We ran HSE06 hybrid DFT on the Li₂TlCl₃(010) surface (Immm) (5.1 Å thin film) and found that its CBM depth below vacuum is 2.12 eV. We ran r2SCAN+SOC on ScBiS₂ (C2/c) (remark: doubtful: it includes the strain energy of another functional's geometry) and found that its formation energy is -1.44 eV/atom. When α-PbO2-type stannic oxide is calculated with DD-RSH-CAM, the calculated widest DOS gap near the Fermi level E_F is 4.476 eV and the calculated energy gap between occupied and unoccupied states is 4.476 eV. Experiment gives SnO2 (Pbcn) a band gap of 3.74 eV (film, optical transmission). We ran r2SCAN+D3(BJ) on BaTiV₂O₈ (P3̄m1) (remark: doubtful) and found that its hole effective mass (harmonic mean over directions) is 2.160 m₀. We ran DFT-LDA on a sheet of SnAu2F8 (P-1) (2 layers) and found that its E_vac − E_VBM is 8.77 eV. We ran DFT (PBEsol) on neutral interstitial sodium in NaSrCuF₆ (P312) (27 atoms per supercell, pure elements as reference) and found that its formation energy is -3.52 eV. We ran DFT (PBEsol) on neutral interstitial tantalum in Ta₄V₂C₃ (P3m1) (36-atom simulation cell) and found that its DOS within ~0.4 eV of E_F is 0.490 states/eV per atom. We ran optB88-vdW on neutral palladium on the tellurium site (5-fold site) in LaPd₆Te₂ (Cm) (36 atoms per supercell, pure elements as reference) (remark: doubtful: it includes the strain energy of another functional's geometry) and found that its formation energy is 1.84 eV. We ran r2SCAN meta-GGA on Au₁₃Cu₃ (Amm2) (remark: doubtful) and found that its DOS within ~0.4 eV of E_F is 0.254 states/eV per atom. We ran r2SCAN+rVV10 on the (110) surface of CoPt2Ni (Pmm2) (6.5 Å film) and found that its magnetization M is 0.97 μB/atom. We ran DFT (PBEsol) on neutral interstitial tellurium in La₈PtAs₃Te₄ (R3̄m) (32 atoms per supercell, pure elements as reference) and found that its formation energy is -1.35 eV. When Ba₃IrO₆ (C2/m) is calculated with MACE-MPA-0 (machine-learned potential) (remark: not the ground state; without LO-TO splitting), the highest Γ-point phonon frequency is 657 cm^-1. We ran DFT (PBEsol) on Mn2Co8Al5In (P2/m) and found that its V/N is 11.7 Å^3/atom. When the L10 TaIr(110) surface (6.0 Å thin film) is calculated with HSE06 hybrid DFT, the work function Φ is 4.78 eV. We ran rev-vdW-DF2 on the La₂PdZn(100) surface (P2₁/m) (11.1 Å thin film) and found that its DOS within ~0.2 eV of E_F is 1.125 states/eV per atom. We ran DFT (PBEsol) on a neutral scandium vacancy (site 1 of 4) in Y₃Sc₄InN₈ (Cm) (32-atom simulation cell) (remark: doubtful: the moment doesn't fit the electron count, so bands are partly filled on this k-mesh) and found that its cell spin magnetic moment is 0.735 μ_B and its maximum local spin moment is 0.150 μ_B. We ran PET-OMAD-S (machine-learned potential) on Zr₂CuAg₃Si₄ (C222) and found that its transverse acoustic velocity v_T in polycrystalline form is 2.534 km s⁻¹ and its θ_D^el is 336.8 K. We ran SCAN+rVV10 on an ultrathin sheet of InGa₃Se₄ (Cm) (2 monolayers) (remark: doubtful) and found that its CBM depth below vacuum is 4.22 eV. We ran r2SCAN meta-GGA on a neutral Mg interstitial in MgLa5Sc2 (I4mm) (32-atom cell, from the pure elements) and found that its formation energy is 1.26 eV. When RbNaZnS₂ (C2/c) is calculated with DFT (PBEsol), the hole effective mass (harmonic mean over directions) is 0.881 m₀. When the (100) surface of BaMgAgGe2 (I-4m2) (9.0 Å film) is calculated with r2SCAN meta-GGA, the DOS within ~0.2 eV of E_F is 0.407 states/eV per atom. We ran HSE06+D3(BJ) on bromine incorporated on the tellurium sublattice in ZnSb₂Te (R3m) (1 out of 7) and found that its calculated widest DOS gap near the Fermi level E_F is 0.286 eV and its calculated energy gap between occupied and unoccupied states is 0.000 eV. When the (010) surface of Cd2HgO3 (Imm2) (10.8 Å film) is calculated with HISS+SOC, the CBM depth below vacuum is 5.31 eV. When a (112̄0)-oriented slab of Y₄PdCu₂Zn (roughly 7 Å in thickness, a {110} face of the cubic parent, outermost copper substituted with silver) is calculated with DFT-LDA, the DOS within ~0.2 eV of E_F is 0.875 states/eV per atom. We ran SevenNet-l3i5 (machine-learned potential) on arsenic incorporated on the sulfur sublattice in 1T-niobium disulphide (1 out of 18) (remark: doubtful: it includes the strain energy of another functional's geometry) and found that its ΔE_sub is 1.05 eV. We ran B3PW91 on Cu2SnSiF12 (P-1) (remark: doubtful: the cells may differ in a second way, such as a distortion that only some of them made, so their differences needn't come from the stated change) and found that its calculated bandgap is 3.79 eV. When Ca2MgO3 (P-3m1) is calculated with r2SCAN meta-GGA, the average electron effective mass is 0.69 m₀. We ran DFT (PBEsol) on Ag₇In₆ (R3̄m) (remark: doubtful) and found that its DOS within ~0.4 eV of E_F is 0.341 states/eV per atom. When cobalt incorporated on the iron sublattice in MnFeSi₂ (P4/mmm) (1 out of 8) is calculated with r2SCAN+rVV10, the ΔE_sub is -0.55 eV. When the (11-20) surface of Rh3NiAl6 (P3m1) (8.2 Å film) is calculated with WC, the work function Φ is 4.52 eV. We ran DFT-LDA on SrTe (P63/mmc) (remark: doubtful: it includes the strain energy of another functional's geometry) and found that its formation energy is -1.69 eV/atom. When rhodium incorporated on the tantalum sublattice in orthorhombic lanthanum tantalate (25% Rh-doped) is calculated with r2SCAN0, the calculated widest DOS gap near the Fermi level E_F is 3.016 eV, the calculated energy gap between occupied and unoccupied states is 3.016 eV, the cell spin magnetic moment is 2 μ_B and the maximum local spin moment is 1.144 μ_B.